Computed values

Na₂TaBiO₆ (P4/mmm) by MACE-MPA-0 (machine-learned potential) -> atomic volume 13.7 Å^3/atom
La₃Ti₂AlO₉ (P3̄m1) by GGA-PBE -> atomic volume 12.0 Å^3/atom
AuGaAl (R-3m) by GGA-PBEsol -> atomic volume 18.4 Å^3/atom
Ni₂Si (P6̄2m) by AM05 -> atomic volume 10.5 Å^3/atom; vs expt.: Ni2Si (P63/mmc): volume 10.22 Å³/atom (diffraction)
Zr2TaWC4 (P-1) by SevenNet-l3i5 (machine-learned potential) -> atomic volume 11.9 Å^3/atom
AlMo (Cmmm) by GGA-PBE -> atomic volume 15.3 Å^3/atom
Ba3SrCl8 (Pm-3m) by GGA-PBEsol -> atomic volume 30.5 Å^3/atom
TaNb3C4 (R-3m) by GGA-PBEsol -> atomic volume 11.0 Å^3/atom
Zn₃PbSn₂As₃P₃ (Pmm2) by GGA-PBE -> atomic volume 25.2 Å^3/atom
TlGaSeTe (Fmmm) by MACE-MPA-0 (machine-learned potential) -> atomic volume 30.7 Å^3/atom
Rb₂S (Pnma) by GGA-PBEsol -> atomic volume 34.0 Å^3/atom; vs expt.: Rb2S (Fm-3m): volume 37.31 Å³/atom (diffraction)
Cd₄Se₃S (P4̄3m) by Stillinger-Weber (force field) -> atomic volume 26.9 Å^3/atom
Al₂GaNb₃N₈ (Pm) by rev-vdW-DF2 -> atomic volume 13.8 Å^3/atom
Zn₂Cd₂SSeTe₂ (Pm) by Stillinger-Weber (force field) -> atomic volume 27.2 Å^3/atom
Mo₃Al (Immm) by r²SCAN -> atomic volume 15.4 Å^3/atom
MnZn (Pm-3m) by GGA-PBE (remark: not the ground state) -> atomic volume 13.3 Å^3/atom; vs expt.: volume 14.47 Å³/atom (diffraction)